DFT results

With LDA+U, we obtain for ScCu$_2$InO$_4$ (P$\bar{3}$m1) a volume per atom of 12.8 A^3/atom.
Calculations on ordered Na$_{0.5}$Li$_{0.5}$FeF$_3$ (Amm2) (-1% uniaxial strain parallel to [100]) with SevenNet-l3i5 (machine-learned potential) (remark: doubtful: it relaxed to a cell whose proportions differ from the given one's by over 8%) yield a volume per atom of 11.9 A^3/atom.
With SevenNet-l3i5 (machine-learned potential), we obtain for Ag$_5$CuSn$_2$ (Pmm2) (-1.5% uniaxial strain parallel to [100]) a volume per atom of 18.7 A^3/atom.
With PBEsol, we obtain for BaCdN$_2$C$_2$S$_2$Cl$_2$ (Pm) a volume per atom of 22.2 A^3/atom.
Experimentally, Zr3GeO8 (I-42m) has a volume of 10.91 Å³/atom (diffraction). With PBEsol, we obtain for Zr$_3$GeO$_8$ (Amm2) a volume per atom of 10.9 A^3/atom.
With MACE-MPA-0 (machine-learned potential), we obtain for SnGe (R3m) a volume per atom of 29.4 A^3/atom.
Calculations on ordered Ta$_{0.5}$Nb$_{1.5}$AsN (Pmm2) with PBEsol yield a volume per atom of 13.9 A^3/atom.
Experiment gives unstrained TiO2 (P42/mnm) a volume of 10.41 Å³/atom (diffraction). With optB88-vdW, we obtain for TiO2(B) (C2/m) (+1.2% biaxial strain in the (010) plane) a volume per atom of 12.3 A^3/atom.
Calculations on TaRuIrCo (Pmmm) (+3.6% uniaxial strain parallel to [010]) with PBE yield a volume per atom of 14.2 A^3/atom.
With RPBE, we obtain for cubic Li3Bi (Fm-3m) a volume per atom of 19.7 A^3/atom.
With PBE, we obtain for Li$_4$Cd$_2$CS$_2$ (P4/mmm) (pressure: 1.5 GPa) a volume per atom of 15.3 A^3/atom.
With MACE-MPA-0 (machine-learned potential), we obtain for La$_2$ScYO$_6$ (P2$_1$/c) a volume per atom of 14.5 A^3/atom.
With PET-MAD-S 1.6 (machine-learned potential), we obtain for VSiC$_2$ (P3m1) a volume per atom of 10.9 A^3/atom.
With rev-vdW-DF2, we obtain for SnGe$_2$Sb$_2$S$_6$ (R3m) a volume per atom of 23.2 A^3/atom.
Calculations on zinc tin trioxide (R32) with LDA yield a volume per atom of 11.2 A^3/atom.
Calculations on VPt$_2$Si$_3$ (Pmc2$_1$) (under biaxial strain of +1% in the (001) plane) with r²SCAN yield a volume per atom of 14.5 A^3/atom.